Calculated properties

crystal; space group; system; theory; remark; result; lab value
CsMnCl3; R-3m; -; MACE-MPA-0 (machine-learned potential); not the ground state; enthalpy of formation -1.64 eV per atom; formation enthalpy -228.8 kcal/mol (CsMnCl3-I, rhombohedral, 298 K, solution calorimetry)
tetragonal lanthanum oxyfluoride; -; -; MACE-MPA-0 (machine-learned potential); -; atomic volume 16.4 Å³/atom; volume 16.32 Å³/atom (diffraction)
gray selenium; -; -; rVV10; without LO-TO splitting; highest optical phonon frequency at Γ 193 cm⁻¹; highest zone-centre phonon 237 cm⁻¹ (trigonal, A1 Raman)
Ag₄NiPdSn₂; Pm; -; SevenNet-l3i5 (machine-learned potential); -; enthalpy of formation -0.09 eV per atom; -
NbWS2Se2; P3m1; +2% biaxial strain in the (0001) plane; PBE+D3(BJ); -; εzz (z normal to the (0001) plane) -0.578 %; -
CsW2O6; Fd-3m; +2% biaxial strain in the (001) plane; GGA-PBE; -; "volumetric mass density 6.798 g cm⁻³; ⟨dNN⟩ 2.100 Å; minimum first-shell distance around Cs 3.250 Å; largest Cs–ligand distance in the first coordination shell 3.381 Å; εzz (z normal to the (001) plane) -1.452 %"; -
GdPtZn; Pnma; -; PBE+U; -; "length of lattice vector a 7.118 Å; lattice parameter b 4.129 Å; lattice constant c 8.284 Å"; -
GeSi; P6₃/mmc; -; MACE-MPA-0 (machine-learned potential); -; enthalpy of formation 0.35 eV per atom; -
AlN₂Sc; P4/mmm; -; r2SCAN meta-GGA; -; atomic volume 10.1 Å³/atom; -
Mo₇N₈Ru; P3̄m1; -1.5% (0001) biaxial strain; r2SCAN meta-GGA; -; DOS near EF (about ±0.4 eV) 0.440 states/eV per atom; -
Ta3NbNi8; P3m1; -; PET-OMat-S (machine-learned potential); without LO-TO splitting; highest optical phonon frequency at Γ 380 cm⁻¹; -
AgLuS₂; R3̄m; -; PET-MAD-S 1.6 (machine-learned potential); -; "GH 15.78 GPa; VRH Young's modulus 44.58 GPa; elastic modulus C11 141.1 GPa; elastic modulus C12 63.34 GPa; elastic modulus C13 65.62 GPa; elastic modulus C33 102.5 GPa"; -
Si₄TaW; Cmmm; uniaxial strain ε = -0.75% along [001]; PET-MAD-S 1.6 (machine-learned potential); without LO-TO splitting; highest optical phonon frequency at Γ 388 cm⁻¹; -
Mo₃S₅Se₃W; Pm; +6.75% [010]/[001] shear strain; PBE+D3(BJ); -; "strain energy Es 4.903 meV per atom; shear stress σs 1.080 GPa"; -
CuF₄Sc; R3̄m; -; GGA-PBEsol; -; me* 0.60 mₑ; -
Al2InN3; P-3m1; -; GW (G0W0 from PBE); -; calculated band gap 3.26 eV; -
Mg₄O₇Zn₃; R3̄m; +2.25% [0001] uniaxial strain, lateral dimensions fixed; DFT-LDA; -; me* 0.27 mₑ; -
CSi₃; P3m1; +1% (0001) biaxial strain; GFN1-xTB (tight binding); -; "DOS near EF (about ±0.2 eV) 0.118 states/eV per atom; strain energy Es 2.053 meV per atom; average of the two in-plane principal stresses (tension taken as positive) 2.125 GPa"; -
CdHgSeTe; Pmm2; -3% (010) biaxial strain; r2SCAN meta-GGA; doubtful: the gap is so narrow that the bands may be crossed or inverted; calculated minimum vertical band gap 0.106 eV; -
CrNbN2; P4/mmm; -; WC; -; total magnetic moment per atom 0.56 μB/atom; -
NbWMoS6; Cm; -1% biaxial strain in the (100) plane; PBE+D3(BJ); -; "DOS near EF (about ±0.2 eV) 0.347 states/eV per atom; strain energy Es 1.901 meV per atom; average of the two in-plane principal stresses (tension taken as positive) -1.589 GPa"; -
Be₂BiI; P3m1; -; DFT-LDA; -; atomic volume 24.4 Å³/atom; -
CuPt-ordered AlAs₂Ga; -; uniaxial strain ε = -3% along [11̄00]; PET-OMat-S (machine-learned potential); -; "strain energy Es 6.854 meV per atom; axial stress under uniaxial loading (tensile positive) -3.080 GPa"; -
Pb₂Pt; P31m; -; WC; -; DOS near EF (about ±0.4 eV) 0.539 states/eV per atom; -